{"compound": "rhombohedral Cu3Ir2Mo3", "space_group": "R32, no. 155", "method": "DFT-HSE06", "density of states within about 0.2 eV of the Fermi level [states/eV per atom]": 0.541}
{"compound": "Cs2FeSe2O6", "space_group": "R-3m", "method": "DFT-HSE06", "calculated band gap [eV]": 3.56}
{"compound": "FeAl5", "space_group": "P-62m", "system": "spins ferromagnetic", "method": "DFT-PBEsol", "net magnetic moment [μB/atom]": 0.00}
{"compound": "cubic HfCu", "space_group": "Pm-3m, no. 221", "method": "MACE-MPA-0 (machine-learned potential)", "shear modulus (Hill average) [GPa]": 46.02, "Young's modulus (Hill average) [GPa]": 122.5, "elastic constant C11 [GPa]": 153.9, "elastic constant C12 [GPa]": 104.0, "elastic constant C44 [GPa]": 69.30, "Poisson's ratio (Hill average)": 0.331}
{"compound": "monoclinic Al5PAs3Sb", "space_group": "C2, no. 5", "system": "C2 order with 50% unlike pairs", "method": "AK13", "mean electronic relative permittivity": 7.584, "long-wavelength refractive index (mean over directions)": 2.754}
{"compound": "tetragonal Au2Mg2Ca", "space_group": "I4/mmm, no. 139", "method": "MACE-MPA-0 (machine-learned potential)", "remark": "without LO-TO splitting", "highest zone-center phonon frequency [cm-1]": 273}
{"compound": "tetragonal SnNiAu2", "space_group": "P4/mmm, no. 123", "method": "SevenNet-l3i5 (machine-learned potential)", "bulk modulus [GPa]": 125}
{"compound": "hexagonal Na3Ba3Sb2Bi", "space_group": "P-62m, no. 189", "system": "at 3 GPa", "method": "GLLB-SC", "hole mass (harmonic mean over directions) [m_e]": 0.273}
{"compound": "monoclinic VKO2", "space_group": "C2/m, no. 12", "method": "DFT-r2SCAN", "density of states within about 0.4 eV of the Fermi level [states/eV per atom]": 0.453, "largest spin moment on one atom [μB]": 1.755}
{"compound": "MgC12", "system": "2D sheet", "method": "r²SCAN+rVV10", "work function [eV]": 3.39}
{"compound": "orthorhombic Co7Ni2", "space_group": "Immm, no. 71", "method": "MEAM (force field)", "volume [Å³/atom]": 11.0}
{"compound": "monoclinic C18H12", "space_group": "C2/c, no. 15", "system": "at 0.5 GPa", "method": "SCC-DFTB+LJ (tight binding)", "calculated smallest direct gap [eV]": 2.898, "measured": "C18H12 (C2/c) at ambient pressure: optical gap = 3.3 eV (20 K, transmission EELS)"}
{"compound": "tetragonal Tl2GaFe3", "space_group": "P4/mmm, no. 123", "method": "DFT-PBEsol", "elastic constant C13 [GPa]": 83.36, "elastic constant C33 [GPa]": 117.5, "elastic constant C44 [GPa]": 34.73, "Poisson's ratio (Hill average)": 0.374, "longitudinal speed of sound in a polycrystal [km/s]": 3.457, "transverse speed of sound in a polycrystal [km/s]": 1.553}
{"compound": "VTi2SiC4", "space_group": "P3m1", "method": "RPA@r²SCAN", "formation energy [eV/atom]": -0.04}
{"compound": "orthorhombic Zn2PN3", "space_group": "Cmce, no. 64", "method": "PET-OMAD-S (machine-learned potential)", "remark": "without LO-TO splitting", "highest zone-center phonon frequency [cm-1]": 1115}
{"compound": "Li2PtF6", "space_group": "Fm-3m", "method": "OFR2", "formation energy [eV/atom]": -1.84}
{"compound": "Ag4C4N4Te3S", "space_group": "Pm", "method": "GW (G0W0@HSE06)", "calculated smallest direct gap [eV]": 3.262, "median energy of the optical transitions [eV]": 7.116}
{"compound": "triclinic C3H5N9", "space_group": "P-1, no. 2", "system": "at 1.5 GPa", "method": "rVV10", "volume [Å³/atom]": 9.0, "measured": "C3H5N9 (P-1) at ambient pressure: volume = 9.92 Å³/atom (150 K, diffraction)"}
{"compound": "triclinic Ge4RuP4", "space_group": "P1, no. 1", "system": "-2.25% uniaxial strain along [100]", "method": "MS2", "remark": "doubtful: the k-points may have missed a band edge, or a crossing of bands", "hole mass (harmonic mean over directions) [m_e]": 0.379}
{"compound": "monoclinic Al8PtHgGd2Ge4", "space_group": "C2/m, no. 12", "method": "DFT-HSE06", "net magnetic moment [μB/atom]": 0.89}
{"compound": "orthorhombic CuCoPt4Ru2", "space_group": "C222, no. 21", "method": "DFT (LDA)", "density of states within about 0.2 eV of the Fermi level [states/eV per atom]": 1.146, "spin polarisation near the Fermi level [%]": -8.32, "largest spin moment on one atom [μB]": 1.184}
{"compound": "trigonal Sn4Ru6Pd", "space_group": "P3m1, no. 156", "method": "vdW-DF2", "density of states within about 0.4 eV of the Fermi level [states/eV per atom]": 1.084, "spin polarisation near the Fermi level [%]": -13.04, "largest spin moment on one atom [μB]": 1.102}
{"compound": "rhombohedral MnZnNa2Cl6", "space_group": "R3, no. 146", "system": "on the lattice of Na2CdMnCl6", "method": "DFT-PBEsol", "calculated band gap [eV]": 1.91}
{"compound": "Co5Si", "space_group": "P-62m", "method": "DFT-PBEsol", "remark": "doubtful", "density of states within about 0.2 eV of the Fermi level [states/eV per atom]": 1.328}